DFT results

Sn5O6 in P2_1/c, #14
functional: GLLB-SC
electron effective mass: 0.64 m_0

VNb3C3Si in P3m1, #156
functional: PET-OMAD-S (machine-learned potential)
remark: without LO-TO splitting
highest optical phonon frequency at Γ: 659 1/cm

LaScBr4Cl2 in Pm, +1.5% uniaxial strain along [001], other dimensions held
functional: PW91
computed minimum direct band gap: 2.413 eV

ZnSiN2 in P3m1, +1.5% biaxial strain in the (0001) plane
functional: PBE
strain energy per atom: 5.446 meV atom⁻¹
mean in-plane stress σ∥ (positive = tensile): 5.405 GPa

Hg2Cd4SSe5 in P3m1, #156, -0.8% biaxial strain in the (11-20) plane
functional: PBE+D3(BJ)
V/N: 28 Å³ per atom

AlBN2 in P-62m, at 2 GPa
functional: LDA
V/N: 10 Å³ per atom

nickeline (NiAs) in P6_3/mmc, #194
functional: PBEsol
V/N: 14 Å³ per atom
experiment: volume = 14.07 Å³/atom (diffraction)

PbBaO2 in P4/mmm, #123
functional: PBEsol+D3(BJ)
reciprocal of the direction-averaged inverse hole effective mass: 0.137 m_0

In4P2AsSb in P-4m2, #115
functional: r2SCAN
V/N: 29 Å³ per atom

tetragonal Ni2BaAs2, -2.4% uniaxial strain along [110]
functional: PBEsol
density of states within about 0.2 eV of the Fermi energy: 0.767 states/eV per atom
strain energy per atom: 1.670 meV atom⁻¹
tension-positive uniaxial stress: -1.219 GPa

HfWCo2 in P4/mmm
functional: LAK
density of states within about 0.2 eV of the Fermi energy: 0.749 states/eV per atom
mean carrier speed at the Fermi energy: 3.628 10⁵ m/s

Al4PAs2Sb in Cm, #8
functional: PBEsol
softest optical mode frequency at q = 0 (negative if unstable): 59.14 1/cm

NiTaGe2 in I4/mmm, #139
functional: PET-OMat-S (machine-learned potential)
softest optical mode frequency at q = 0 (negative if unstable): -129.0 1/cm

TiHfSrBaO6 in Pmmm, #47
functional: PBE
cell length a: 4.109 angstrom
b: 5.764 angstrom
c-axis length: 5.767 angstrom
ρ: 6.654 g/cm^3
average nearest-neighbour interatomic distance: 2.183 angstrom
shortest bond length from Hf to its first coordination sphere: 2.055 angstrom

Hf2ZrTiO8 in P-42m, +1.5% biaxial strain in the (001) plane
functional: PET-OMat-S (machine-learned potential)
V/N: 11 Å³ per atom

NbBiC2 in P6_3mc, #186
functional: PBE+D3(BJ)
cell length a: 3.455 angstrom
c-axis length: 14.20 angstrom
ρ: 7.377 g/cm^3
average nearest-neighbour interatomic distance: 2.117 angstrom
shortest bond length from C to its first coordination sphere: 2.053 angstrom
first-shell C bond distance (max.): 2.301 angstrom

HfTi2CN2 in P-3m1
functional: PET-OMat-S (machine-learned potential)
heat of formation: -1.5 eV atom⁻¹

PdPt2CoSi4 in Pm, #6
functional: LAK
density of states within about 0.2 eV of the Fermi energy: 0.266 states/eV per atom

Nowotny–Juza ZnLiAs
functional: r²SCAN+D3(BJ)
reciprocal of the direction-averaged inverse hole effective mass: 0.172 m_0
GH: 48.90 GPa
isotropic Young's modulus in the Voigt–Reuss–Hill (VRH) scheme: 116.7 GPa
c11: 119.0 GPa
c12: 35.65 GPa

wurtzite AlSb in P6_3mc, #186, -2.4% biaxial strain in the (11-20) plane
functional: HSE06@PBE
computed Eg: 1.2 eV
experiment: unstrained AlSb (zincblende, F-43m): band gap = 1.6 eV (0 K)

Ga7N6As in R3m, #160
functional: PBE
remark: doubtful
density of states within about 0.4 eV of the Fermi energy: 0.118 states/eV per atom

CdCl2 in P-4m2, #115
functional: PBE+D3(BJ)
remark: doubtful
c-axis length: 5.245 angstrom

Pb2SeTe in R3m
functional: AM05
computed Eg: 0.7 eV
experiment: PbSe0.5Te0.5 (alloy, Fm-3m): band gap = 0.3 eV (300 K, optical gap)

TaSiC2 in P6_3mc, #186
functional: PBEsol
softest optical mode frequency at q = 0 (negative if unstable): 64.11 1/cm

ZrHfIn4Si2O14 in Cm, #8
functional: SevenNet-l3i5 (machine-learned potential)
bulk modulus B: 109 GPa

MoZrTi2C4 in P2/m, #10
functional: PET-MAD-S 1.6 (machine-learned potential)
remark: without LO-TO splitting
highest optical phonon frequency at Γ: 727 1/cm

In3AsSb2 in Imm2, +2.25% biaxial strain in the (001) plane, other dimensions held
functional: PBEsol
average nearest-neighbour interatomic distance: 2.741 angstrom
shortest bond length from In to its first coordination sphere: 2.678 angstrom
first-shell In bond distance (max.): 2.869 angstrom

NiPd in Pmmn, #59, spins alternating (010) planes
functional: revPBE
remark: doubtful
density of states within about 0.4 eV of the Fermi energy: 1.898 states/eV per atom

SnHfS4 in P-3m1, #164, +1.6% biaxial strain in the (0001) plane
functional: PBE+D3(BJ)
V/N: 23 Å³ per atom

simple cubic Si
functional: SCAN
V/N: 16 Å³ per atom
experiment: Si (Fd-3m): volume = 20.02 Å³/atom (300 K, diffraction)

CuAu-I ordered GaInAs2
functional: revPBE
V/N: 27 Å³ per atom

RuTiTe in F-43m, #216, +1.5% biaxial strain in the (111) plane
functional: PBE
electron effective mass: 0.67 m_0